HISS+SOC run on CsTlTe (P3m1), (11-20) surface plane, 14.9 Å slab finished: VBM depth below vacuum = 3.31 eV
HSE run on MgCd2ZnTe4 (Cm) finished: electron effective mass m* = 0.13 m_0
r2SCAN0 run on In6Ga2As5Sb3 (Cm) finished: theoretical largest Eg near the Fermi energy = 1.045 eV, theoretical energy gap between occupied and unoccupied states = 1.045 eV
HISS run on AgZn2AlSe4 (I-42m), (1 0 0) surface plane, 5.8 Å slab finished: CBM depth below vacuum = 4.00 eV
HSE run on Ag2GeS2Se (Cmc21), (100) surface, 5.9 Å film finished: surface energy per unit area = 0.15 J m-2
LDA run on NpAl2 (Fd-3m), neutral N interstitial (N_i), Np-rich case, periodic cell with 24 atoms (remark: doubtful) finished: energy of formation = -3.06 eV
r2SCAN+D3(BJ) run on roquesite (CuInS2) finished: formation enthalpy = -0.69 eV per atom [lab value: formation enthalpy -221.7 kJ/mol, or -0.5744 eV/atom]
HSE run on BaMg2Au (R3m) finished: theoretical energy gap = 0.00 eV
r²SCAN run on Nb2FeGa3 (P6_3/mmc), (10-10) surface plane, 13.1 Å slab (remark: doubtful: it includes the strain energy of another functional's geometry) finished: surface energy per unit area = 1.74 J m-2
HSE run on Gd3YSc4O12 (Pm) finished: formation enthalpy = -3.67 eV per atom
PET-OMat-S (machine-learned potential) run on Sr6AlSb2 (P-62m), (10-10) surface, 14.9 Å film finished: surface energy per unit area = 0.32 J m-2
GGA-PBEsol run on Cr2RhN (R3m), (11-20) surface, 6.7 Å film (remark: doubtful) finished: work function Φ = 4.40 eV
SevenNet-0 (machine-learned potential) run on Al2S3 (I4_1md) finished: G_Hill = 15.90 GPa, VRH Young's modulus = 40.27 GPa, second-order elastic constant C11 = 69.73 GPa, second-order elastic constant C12 = 12.31 GPa, second-order elastic constant C13 = 12.60 GPa, second-order elastic constant C33 = 47.56 GPa
HSE06+D3(BJ) run on ordered ZrBr1.5Cl1.5 (P-62m) (remark: doubtful: the cell isn't fully relaxed) finished: theoretical largest Eg near the Fermi energy = 1.720 eV, theoretical energy gap between occupied and unoccupied states = 1.010 eV
r2SCAN+SOC run on MoCu4 (I4/mmm), (1 1 0) surface plane, 5.4 Å slab finished: electronic DOS in a window of about ±0.2 eV centered on the Fermi energy = 0.692 states/eV per atom
r²SCAN run on B2Si2Ge2AsP (P-4) finished: electron effective mass m* = 0.35 m_0
HSE run on RbBeF3 (P212121) finished: theoretical largest Eg near the Fermi energy = 8.880 eV, theoretical energy gap between occupied and unoccupied states = 8.880 eV
GGA-PBEsol run on Ca5SbP2 (Fmmm), Te on the P site (Te_P), 1/8 substitution finished: substitutional energy = 0.06 eV
HSE run on Mg4SeO3 (Pm-3m) finished: theoretical energy gap = 4.67 eV
MACE-MPA-0 (machine-learned potential) run on NbPtCu4 (F-43m), Zn on the Cu site (Zn_Cu), 1/16 substitution finished: substitutional energy = -0.16 eV
r²SCAN run on SrCeN2 (R-3m) finished: cell length a = 3.638 Å, lattice constant c = 17.95 Å, ρ = 6.194 g/cm³, mean nearest-neighbour distance = 2.513 Å, minimum distance between any two atoms = 2.439 Å [lab value: a = 3.622, c = 17.958 Å (diffraction)]
SevenNet-l3i5 (machine-learned potential) run on YScPd4Sn2 (R-3m), Sb substituting for Sn, 1 in 8 finished: substitutional energy = -0.21 eV
HSE run on IrBiSe (P2_13) finished: cell length a = 6.306 Å, ρ = 12.72 g/cm³, mean nearest-neighbour distance = 2.594 Å, average distance from Bi to its 4 nearest neighbors = 2.698 Å [lab value: a = 6.29 Å, density 12.82 g/cm³ (pyrite type, 298 K, ordered, X-ray density)]
GGA-PBEsol run on AgInGeO4 (I-4), (1 0 0) surface plane, 13.5 Å slab finished: CBM depth below vacuum = 6.31 eV